Computed values

CsPd2Sb in P4/nmm
functional: r2SCAN
calculated band gap: 0.00 eV

tetradymite-type Sb2SeTe2
functional: Boltzmann equation in r2SCAN+rVV10
Wigner coherence term as a fraction of the total lattice thermal conductivity at 300 K (r2SCAN, Boltzmann transport): 8.47 %
lattice thermal conductivity anisotropy ratio κ_max/κ_min at 300 K (BTE, r2SCAN): 3.73
lowest directional κ_L at 300 K (r2SCAN+vdW): 0.68 W/(m·K)
average frequency-normalised phonon broadening at 300 K from r2SCAN including dispersion interactions: 3.4 %
orientation-averaged phonon thermal conductivity at 300 K from r²SCAN Boltzmann transport calculations: 1.92 W/(m·K)

Al4C5Ti2 in R-3m
functional: r2SCAN, Reuss's bound at 300 K
r2SCAN Reuss-averaged bulk modulus at 300 K: 190.8 GPa

GaLuO3 in P6_3cm
functional: HSE06
calculated direct gap E_g^dir: 4.60 eV
calculated energy gap including spin-orbit interaction: 4.56 eV

CuLaSe2 in P2_1/c
functional: DD-r2SCANH with spin-orbit coupling
DD-r2SCANH minimum direct gap minus fundamental gap: 0.00 eV

K4GeSe4 in Pnma
functional: r2SCAN+rVV10
static dielectric constant ε_0: 6.5

Hf2Zn3 in Cmcm
functional: r2SCAN
shear modulus G: 76 GPa
modulus of elasticity in tension: 189 GPa

NdAlO3 in R-3c
functional: r2SCAN
κ_ph,a (300 K, r2SCAN BTE): 6.64 W/(m·K)
lattice thermal cond. κ_latt ∥ b (T = 300 K, r2SCAN, Boltzmann eq.): 6.64 W/(m·K)
lattice thermal conductivity along [001] at 300 K obtained by solving the BTE with r2SCAN force constants: 10.13 W/(m·K)
phonon mean-free-path at a normalised accumulated thermal conductivity of 0.5 at 300 K (Peierls–Boltzmann equation, r²SCAN): 4.9 nm
directionally averaged lattice thermal conductivity κ_l at 300 K for a monoisotopic composition (Peierls–Boltzmann equation, r2SCAN): 7.85 W/(m·K)
r2SCAN BTE 4ph share of heat-carrying phonon scattering at T = 300 K: 10.7 %
measured: thermal conductivity = 7.5 W/(m K) (295 K)